Calculated properties

| Crystal | Symmetry | Case | Theory | Remark | Result | expt. |
|---|---|---|---|---|---|---|
| AlOCl | Pmmn | - | DFT-HSE06 | - | heat of formation -2.49 eV/atom | formation enthalpy -794.8 kJ/mol (powder, 298 K, solution calorimetry) |
| orthorhombic LaInO3 | Pnma | - | HSEsol | - | theoretical energy gap 4.43 eV | - |
| D024 ZrPd3 | P63/mmc | - | RPBE | - | heat of formation -0.81 eV/atom | formation enthalpy -338 kJ/mol |
| AlB2-type MgB2 | P6/mmm | - | DFT-r2SCAN | without LO-TO splitting | top zone-centre optical mode 709 cm^-1 | - |
| villiaumite (NaF) | - | - | vdW-DF2 | - | TO phonon frequency at Γ 246 cm^-1 | zone-centre TO phonon 234 cm⁻¹ |
| chalcopyrite CuGaSe2 | - | geometry: r2SCAN | r2SCAN with spin-orbit coupling | - | theoretical minimum vertical gap between the valence and conduction bands 0.54 eV | band gap 1.68 eV (chalcopyrite) |
| YTe3 | Cmcm | - | DFT-r2SCAN | - | volume 30.9 Å³ per atom | - |
| calcite-type GaBO3 | - | - | optB88-vdW | - | lattice parameter along the a axis 4.619 Å; unit-cell parameter c 14.313 Å | a = 4.571, c = 14.192 Å (single crystal, 293 K, single-crystal X-ray diffraction) |
| matlockite-type PbBrF | - | - | MS2 | - | volume 22.1 Å³ per atom | volume 22.10 Å³/atom (diffraction) |
| ε-TeI4 | - | - | HSEsol | - | theoretical minimum vertical gap between the valence and conduction bands 2.46 eV | - |
| PbVO3Cl | Pnma | - | DFT (LDA) | - | theoretical energy gap 1.83 eV | band gap 2.25 eV (powder, diffuse reflectance) |
| LaNiC2 | Amm2 | - | BEEF-vdW | - | longitudinal velocity of sound 5.86 km s⁻¹; transverse sound velocity vt 3.35 km s⁻¹; θD 454 K | Debye temperature 445 K (orthorhombic Amm2, calorimetric, low-temperature specific heat) |